DFT results

HfTi2VO8 (space group Pmmm) by DFT-PBEsol => magnetic moment 0.08 Bohr magnetons per atom
orthorhombic CdMn2O4 (space group #70) by DFT-r2SCAN => max. atomic spin moment ms 3.730 μ_B
AgCu2Sn (space group R3m), at 4 GPa by PET-MAD-S 1.6 (machine-learned potential) => atomic volume 15.2 A^3/atom
ScGe2SbTe5 (space group P3m1), +1% biaxial strain in the (10-10) plane by rev-vdW-DF2 (remark: doubtful: the k-points may have missed a band edge, or a crossing of bands) => calculated bandgap 0.43 eV
Ge2C3 (space group R3m) by DFT-PBEsol => calculated bandgap 0.00 eV
hexagonal Mg3SeTe2 (space group #186) by DFT-PBE => harmonic mean of the directional hole effective masses 0.623 mₑ, arithmetic mean of the Voigt and Reuss shear moduli 13.04 GPa, Hill Young's modulus EH 34.99 GPa, c11 55.54 GPa, c12 29.60 GPa
orthorhombic Sb3InO4Se2 (space group #38), at 8 GPa by LAK => calculated bandgap 0.00 eV
SnSi2Ge3 (space group Imm2), -3% uniaxial strain along [010] by DFT-PBEsol => maximum distance from Sn to its first-shell neighbors 2.616 Å, ⟨ε⊥⟩ 0.630 %
trigonal PbSi5Ge6 (space group #156), +3% uniaxial strain along [0001] by DFT-r2SCAN => a-axis length 3.956 Å, unit cell dimension c 20.55 Å, calculated density 4.671 g/cm^3, mean NN distance 2.446 Å, shortest Si–neighbor distance in the first coordination shell 2.424 Å, maximum distance from Si to its first-shell neighbors 2.465 Å
Ti3Al5 (space group P4/mmm), on the lattice of Mo3Al5 by DFT (LDA) => mean density of states in a window of roughly ±0.2 eV centred on EF 0.598 states/eV per atom
trigonal InAl2P3 (space group #156), on the lattice of InAl2As3 by DFT-PBEsol => bulk modulus B0 48 GPa
tetragonal RuNbN2 (space group #123), at 3 GPa by DFT-PBE (remark: without LO-TO splitting) => highest phonon wavenumber at q = 0 (without LO–TO splitting) 470 cm⁻¹
tetragonal HfZrC2 (space group #123) by DFT-PBE => calculated density 9.517 g/cm^3, mean NN distance 2.340 Å, a-axis length 3.310 Å, unit cell dimension c 4.679 Å, mean bond length between the Zr site and its 6 nearest neighbours 2.340 Å
MoVS2Te2 (space group P3m1), +1.5% uniaxial strain along [1-100] by DFT-HSE06 => magnetic moment 0.17 Bohr magnetons per atom
CdZn4S4Se (space group R3m), -2.4% uniaxial strain along [11-20] by DFT-PBEsol => ⟨ε⊥⟩ 0.734 %
rutile SnO2, +2% biaxial strain in the (001) plane by DFT-PBE (remark: doubtful) => calculated bandgap 0.50 eV [lab value: unstrained SnO2 (P42/mnm): band gap = 3.6 eV (300 K, optical)]
ZrPtSi (space group F-43m) by DFT-r2SCAN => arithmetic mean of the Voigt and Reuss shear moduli 69.54 GPa, Hill Young's modulus EH 183.1 GPa, c11 241.4 GPa, c12 128.3 GPa, c44 79.85 GPa
monoclinic GeSi3O8 (space group #5), +2% biaxial strain in the (001) plane, other dimensions held by LAK => effective mass of electrons 0.54 mₑ
Os4Li3Si3 (space group C2/m) by DFT-PBEsol => calculated density 11.88 g/cm^3, mean NN distance 2.405 Å, a-axis length 14.15 Å, length of lattice vector b 3.075 Å, unit cell dimension c 5.657 Å, lattice parameter β (conventional cell) 100.3 degrees
RuNiCl6, isolated sheet, -1% biaxial strain in its plane by DFT (LDA) => strain energy Es 1.474 meV per atom, mean normal membrane stress (tension positive) -0.656 N/m
monoclinic ScInAlN3 (space group #12) by PET-OMat-S+D3(BJ) (machine-learned potential) => lowest ω_opt(Γ) (< 0 if imaginary) 122.0 cm⁻¹
Si5C4Ge (space group P3m1) by rVV10 => atomic volume 13.3 A^3/atom
hexagonal WMoO4 (space group #187), +2% biaxial strain in the (0001) plane, other dimensions held by PBE+D3(BJ) => mean NN distance 2.057 Å, shortest Mo–neighbor distance in the first coordination shell 2.052 Å, maximum distance from Mo to its first-shell neighbors 2.052 Å
orthorhombic RhIr3O8 (space group #65) by DFT-PBEsol => a-axis length 6.327 Å, length of lattice vector b 6.351 Å, unit cell dimension c 6.286 Å, calculated density 10.62 g/cm^3, mean NN distance 1.954 Å, shortest Rh–neighbor distance in the first coordination shell 1.964 Å
YAu2Tl (space group Fm-3m), at 1 GPa by DFT-PBEsol (remark: without LO-TO splitting) => highest phonon wavenumber at q = 0 (without LO–TO splitting) 135 cm⁻¹
AgTa2S4, isolated sheet by DFT-PBEsol => mean NN distance 2.498 Å, vertical distance between the top and bottom atoms 10.00 Å, a-axis length 3.340 Å, mean bond length between the Ag site and its 6 nearest neighbours 2.729 Å
tetragonal PbTiO3 (space group #99) by mBJ => harmonic mean of the directional hole effective masses 0.574 mₑ
L21 Ni2MnGe by DFT-PBE => E_form -0.23 eV/atom
tetragonal GeSi3 (space group #115), +2% biaxial strain in the (100) plane by DFT-PBE => strain energy Es 9.684 meV per atom, average in-plane stress (tensile positive) 3.559 GPa
TlGaTe2, sheet, +1.5% uniaxial strain in its plane, at right angles to a shortest lattice vector by DFT-PBE (remark: doubtful) => electron affinity χ 4.07 eV
orthorhombic RbScHf2O6 (space group #38) by PET-OMat-S (machine-learned potential) => atomic volume 14.2 A^3/atom
hexagonal W2Mo5N7 (space group #187), -1.5% biaxial strain in the (0001) plane by DFT-PBE => lattice strain Δd/d0 of the (0001) planes 1.021 %